Computed values

r²SCAN run on In3Al2GaN5As (#8), -1.5% uniaxial strain parallel to [010] finished: density of states within about 0.4 eV of the Fermi level = 0.080 states/eV per atom, energy relative to the unstrained cell = 1.934 meV/atom, uniaxial stress, positive in tension = -2.698 GPa
GGA-PBEsol run on Mg2Hf2Sc (#139) finished: formation energy = 0.05 eV/atom
PBEsol+SOC run on Na2LiFeH6 (P-3m1), spins parallel finished: magnetic moment = 0.10 μB/atom
MACE-MPA-0 (machine-learned potential) run on Cu5Al4 (#139), -3% strain along [100], no Poisson relaxation finished: energy relative to the unstrained cell = 7.535 meV/atom, uniaxial stress, positive in tension = -6.491 GPa
rVV10 run on CClN (#160) (remark: without LO-TO splitting) finished: highest zone-center phonon = 2173 cm-1 [expt.: CClN (Pmmn): highest zone-centre phonon 2210 cm⁻¹ (polycrystal, 78 K, Raman)]
HSE run on Hf2TaPtSi4 (#25) finished: density of states within about 0.2 eV of the Fermi level = 0.424 states/eV per atom
GGA-PBEsol run on Fe11Si (Cmmm) finished: formation energy = -0.12 eV/atom
PET-OMat-S (machine-learned potential) run on L12 trinickel aluminide, biaxial ε∥ = -2%, (001) plane finished: energy relative to the unstrained cell = 6.454 meV/atom, mean in-plane stress, positive in tension = -4.866 GPa
TPSS run on ordered Mg0.2Cd0.4Hg0.4Te (#44) finished: calculated band gap = 0.47 eV
r²SCAN+rVV10 run on UO3 (P6/mmm) finished: hole mass (harmonic mean over directions) = 0.800 m_e
DFT-LDA run on Hf2TaS5Te (#156), biaxial ε∥ = -0.8%, (0001) plane finished: density of states within about 0.2 eV of the Fermi level = 0.367 states/eV per atom
HSE run on In2WO6 (C2/m), on the lattice of Bi2WO6 finished: calculated smallest direct gap = 2.474 eV